Task: estimate the HSE06 result for Al3ScN4 [Pmn2_1, No. 31].
Answer: calculated bandgap energy 5.05 eV

Q: What does r2SCAN+U+rVV10 give for BaCu2O2 [I41/amd]?
A: The calculated bandgap energy is 2.17 eV.

Q: What does r2SCANh give for Zr2BaO5 [Pnma, No. 62]?
A: The calculated bandgap energy is 5.31 eV.

Q: What does r2SCAN give for ZrSc3B8 [P6/mmm, No. 191]?
A: The calculated bandgap energy is 0.00 eV.

Task: estimate the HSE06 result for Cu2BeGeTe4 [I-42m] (remark: without spin-orbit coupling).
Answer: calculated bandgap energy 0.12 eV

In experiments on VRbO3 (Pbcm), the band gap is 3.1 eV (powder, 295 K, diffuse reflectance).
Q: What does G0W0 with spin-orbit coupling give for VRbO3 [Pbcm, No. 57]?
A: The calculated bandgap energy is 5.85 eV.

Task: estimate the HSE06 result for GaInAsP [R3m, No. 160].
Answer: calculated bandgap energy 0.66 eV

Task: estimate the HSEsol result for CdAg2SiTe3S [Cm, No. 8].
Answer: calculated bandgap energy 1.15 eV

Task: estimate the HSE06 result for Mo2Ba3O9 [R-3c, No. 167].
Answer: calculated bandgap energy 4.22 eV

Task: estimate the DD-r2SCANH with spin-orbit coupling result for monoclinic NbAlO4.
Answer: calculated bandgap energy 6.28 eV

Experimentally, Ag2CO3 (P21/m) has a band gap of 2.5 eV (monoclinic).
Q: What does HSE06 give for monoclinic Ag2CO3?
A: The calculated bandgap energy is 2.06 eV.

Task: estimate the r2SCAN result for Cd6PbO8 [Fm-3m, No. 225].
Answer: calculated bandgap energy 0.42 eV